Q: What does DFT (PBEsol) give for Y2OSeF2 (R-3m, rhombohedral)?
A: The energy of formation is -3.43 eV per atom.

Task: estimate the DFT (r2SCAN) result for anti-ThCr2Si2-type Gd2BiO2 (+2% equibiaxial strain in (001)).
Answer: net moment 2.80 μB per atom

Q: What does PBEsol+D3(BJ) give for CaCu2Zn3 (P6/mmm, hexagonal)?
A: The density of states within about 0.2 eV of the Fermi level is 0.424 states/eV per atom.

Q: What does vdW-DF3-opt2 give for Ga2AlPSb2 (P3m1)?
A: The density of states within about 0.2 eV of the Fermi level is 0.049 states/eV per atom.

Task: estimate the rVV10 result for Al4S4TeSe (Cm) (-3% biaxial strain in the (100) plane).
Answer: computed smallest direct gap 1.036 eV

Task: estimate the DFT (PBEsol) result for KAuTe (P63/mmc, hexagonal).
Answer: volume 30.7 Å³ per atom
Experiment gives KAuTe (P63/mmc) a volume of 30.36 Å³/atom (diffraction).

Q: What does DD-r2SCANH give for Tl2SCl4IBr (I4mm, tetragonal) (in the unit cell of Cs2SCl4IBr)?
A: The computed smallest direct gap is 3.366 eV.

Q: What does DFT (PBEsol) give for Ti2V2CN (Imm2, orthorhombic) (remark: without LO-TO splitting)?
A: The top optical phonon is 769 cm⁻¹.

Task: estimate the rVV10 result for Pd2Si (dipalladium silicide) (Immm, orthorhombic).
Answer: density of states within about 0.2 eV of the Fermi level 0.376 states/eV per atom and mean Fermi velocity 7.537 10⁵ m/s

Task: estimate the DFT (r2SCAN) result for In2SbAs (P-4m2, tetragonal) (remark: without LO-TO splitting).
Answer: top optical phonon 197 cm⁻¹

Q: What does DFT (r2SCAN) give for Cd2SeTe (R3m, rhombohedral) ([0001] axis strained uniaxially by -2%)?
A: The computed smallest direct gap is 0.702 eV.

Task: estimate the DFT (r2SCAN) result for MgCd2Zn5Se8 (P3m1, trigonal).
Answer: volume 24.6 Å³ per atom

Task: estimate the GW (G0W0 from HSE06) result for VO4 (C2/c).
Answer: computed smallest direct gap 3.451 eV

Task: estimate the DFT (r2SCAN) result for Li2LuO6Cl (R-3, rhombohedral) (pressure: 8 GPa) (remark: doubtful: two programs disagree under PBEsol; without LO-TO splitting).
Answer: top optical phonon 760 cm⁻¹

Q: What does PET-OMAD-S+D3(BJ) (machine-learned potential) give for ScTaO4 (scandium orthotantalate) (C2/c, monoclinic)?
A: The volume is 10.6 Å³ per atom.

Task: estimate the DFT (r2SCAN) result for Cd5S4Se (Cm).
Answer: volume 26.0 Å³ per atom